DFT results

PET-OMat-S (machine-learned potential) run on Na₂MnSnCl₆ [R3, No. 146] finished: bulk modulus K = 27 GPa
DFT-HSE06 run on Zr₂As [I4/mmm, No. 139], +1% uniaxial strain along [001] (remark: without LO-TO splitting) finished: highest optical phonon frequency at Γ = 304 cm-1
MS-PBEl run on RbBr₃ [P1̄, No. 2] finished: theoretical minimum direct band gap = 2.207 eV
LDA (VWN) run on SrCu₂Te₂ [I4/mmm, No. 139], -1.2% uniaxial strain along [100] finished: theoretical minimum direct band gap = 0.238 eV
EAM (force field) run on CoAl₅ [P4/mmm, No. 123] finished: C44 = 38.94 GPa, Poisson's ratio (Hill) = 0.319, longitudinal wave speed cL in a polycrystal = 6.087 km s⁻¹, aggregate shear-wave velocity VS = 3.138 km s⁻¹, Debye temperature ΘD from the average sound velocity = 418.1 K
HSE06+D3(BJ) run on Zr₃SSe₃Te₂ [P3m1, No. 156] finished: theoretical Eg = 0.00 eV
DFT-PBEsol run on ScVO₄ [P2/c, No. 13], -2.4% uniaxial strain along [010], other dimensions held (remark: without LO-TO splitting) finished: highest optical phonon frequency at Γ = 856 cm-1 [lab value: unstrained ScVO4 (I41/a): highest zone-centre phonon = 826.1 cm⁻¹ (powder, Raman)]
DFT-PBEsol run on TiNb₂ [Fd3̄m, No. 227], on the lattice of TiW2 finished: density of states N(E) averaged over approximately EF ± 0.2 eV = 1.851 states/eV per atom, direction-averaged Drude plasma frequency = 4.597 eV, mean ρ0 × λ over crystal directions = 6.695 10⁻¹⁶ Ω m²
HSE12 run on Sc₃Ir₂Ni [Cmmm, No. 65] finished: theoretical Eg = 0.00 eV
MEAM (force field) run on MoPd₄ [I4/m, No. 87] (remark: without LO-TO splitting) finished: highest optical phonon frequency at Γ = 224 cm-1
PET-OMat-S (machine-learned potential) run on MgHfN₂ [Pnma, No. 62] finished: V/N = 13.2 Å3/atom
AK13 run on BaBi [P6̄2m, No. 189] finished: theoretical minimum direct band gap = 0.858 eV